First-principles data

r2SCAN gives trigonal AgO6SbTe (#163) a formation energy from the elements of -1.09 eV/atom.
r2SCAN+U, at 300 K with vibrations predicts that ilmenite sodium bismuthate(V) (#148) has an atomic volume at 300 K with phonon contributions (r2SCAN+U) of 14.59 Å3/atom. Experimentally, NaBiO3 (R-3) has a volume of 14.30 Å³/atom (diffraction).
r2SCAN predicts that a (20-1) slab of monoclinic Au2Y5 (#15) has a work function φ of 3.30 eV.
r2SCAN+rVV10 gives a (111) slab of cubic hafnium oxysulfide (#198) a surface energy per unit area of 1.12 J/m2.
strained cells' levels (r2SCAN, without spin-orbit coupling) gives orthorhombic STe4Zn5 (#44) a CBM deformation potential E_def of 5.4 eV.
r2SCAN gives RuMo2Se4 (P-1) a r2SCAN phonon thermal conductivity in the a direction at 300 K from Boltzmann transport theory of 9.72 W/(m K), a κ_L along b at 300 K (r2SCAN, phonon BTE) of 9.64 W/(m K), a lattice thermal conductivity κ_L in the c direction at 300 K from the phonon BTE with the r2SCAN functional of 8.40 W/(m K), a phonon MFP at 50% of cumulative κ_L at 300 K from the Boltzmann transport equation with r2SCAN of 157.7 nm, a mean κ_lat at 300 K with no phonon–isotope scattering (r2SCAN phonon BTE) of 9.44 W/(m K) and a 4-phonon to total scattering rate ratio for heat-carrying modes (phonon BTE, r2SCAN, 300 K) of 1.7 %.
r2SCAN predicts that tetragonal Fe5Ga3 (#139) has a highest magnetic moment on any atom of 2.80 μ_B, a magnetisation μ_0M of 1.44 T, a magnitude of the spin polarisation P at the Fermi energy of 29 % and an energy gain of the FM state over the most stable alternative spin configuration of 27 meV per magnetic atom.
r2SCANh predicts that orthorhombic barium tetratitanate (#59) has a magnetic moment per atom of 0.00 μB/atom.